DFT results

r²SCAN+rVV10 gives the vanadium nickel phosphide VNi3P3 (#15) an energy of formation of -0.6 eV/atom. r²SCAN+rVV10 gives the silver scandium selenide AgScSe2 (#156) (non-spin-polarized) an energy of formation of -1.2 eV/atom. r2SCAN meta-GGA predicts that the Ca-Au compound CaAu5 (#216) has an energy of formation of -0.4 eV/atom. r2SCAN meta-GGA predicts that the titanium ruthenium oxide Ti2RuO (#11) has an energy of formation of -1.7 eV/atom. r2SCAN meta-GGA gives Sr2O4 (#8) an energy of formation of -1.9 eV/atom. In experiments on SrO2 (I4/mmm), the formation enthalpy is -641.42 kJ/mol (298 K). r²SCAN+rVV10 gives CaSc2O4 (Pnma) an energy of formation of -3.8 eV/atom. r2SCAN meta-GGA gives the In-Bi compound InBi (#129) an energy of formation of 0.0 eV/atom. r²SCAN+U gives NiVO5As (#15) an energy of formation of -1.8 eV/atom. r2SCAN meta-GGA predicts that Ta3Mo3C (P4/nmm) has an energy of formation of -0.3 eV/atom. r2SCAN meta-GGA gives the tungsten ruthenium carbide W2RuC (#187) an energy of formation of 0.0 eV/atom. r2SCAN meta-GGA gives the copper scandium oxide CuSc3O6 (#12) an energy of formation of -3.0 eV/atom. r²SCAN+rVV10 gives YCu5S4 (P21/c) an energy of formation of -0.7 eV/atom. r²SCAN+rVV10 gives Rb12AlGe4NbS18 (#8) an energy of formation of -1.2 eV/atom. HSE06 hybrid DFT gives the magnesium iridium oxide Mg3IrO6 (#206) an energy of formation of -1.9 eV/atom. r²SCAN+U predicts that the platinum gold chromium oxide PtAu2CrO6 (#10) has an energy of formation of -0.9 eV/atom. r2SCAN meta-GGA predicts that AgAlF5 (C2/c) has an energy of formation of -2.8 eV/atom. r2SCAN meta-GGA predicts that Ti2SiO6 (#2) has an energy of formation of -3.2 eV/atom. r2SCAN meta-GGA gives BaPdSn (P21/c) an energy of formation of -0.8 eV/atom. r²SCAN+rVV10 gives TaCO4 (P42/mnm) an energy of formation of -2.3 eV/atom. r2SCAN meta-GGA gives V2Sc5MgLiN8 (#156) an energy of formation of -1.7 eV/atom. r²SCAN+rVV10 gives the cobalt aluminum sulfide Co2Al2S5 (#6) an energy of formation of -0.9 eV/atom. r2SCAN meta-GGA predicts that MnPdGe2 (P21/m) has an energy of formation of -0.3 eV/atom. r2SCAN meta-GGA predicts that the lanthanum rhodium carbide La2Rh3C2 (#1) (non-spin-polarized) has an energy of formation of -0.5 eV/atom. r²SCAN+U+rVV10 predicts that Fe2O3·2H2O (#5) has an energy of formation of -1.3 eV/atom. DFT (PBEsol) gives TiFe2 (Fd-3m) an energy of formation of -0.3 eV/atom. In the lab, TiFe2 (P63/mmc) shows a formation enthalpy of -81.6 kJ/mol (298 K, solution calorimetry in liquid Al). r2SCAN meta-GGA gives Li3B4O6N (#9) an energy of formation of -2.3 eV/atom. r²SCAN+rVV10 gives the silver nickel telluride Ag4NiTe4 (#2) an energy of formation of -0.1 eV/atom. r²SCAN+rVV10 predicts that Si2Se3 (#1) has an energy of formation of -0.4 eV/atom. r²SCAN+rVV10 predicts that SbB2O3F3 (#4) has an energy of formation of -2.5 eV/atom. r2SCAN meta-GGA gives the V-Fe-Sn compound VFeSn (#8) an energy of formation of 0.2 eV/atom. r²SCAN+rVV10 predicts that the bismuth gallium titanium sulfide BiGaTiS5 (#14) has an energy of formation of -0.9 eV/atom. r2SCAN meta-GGA gives VCrCaNaO4 (#10) an energy of formation of -2.5 eV/atom.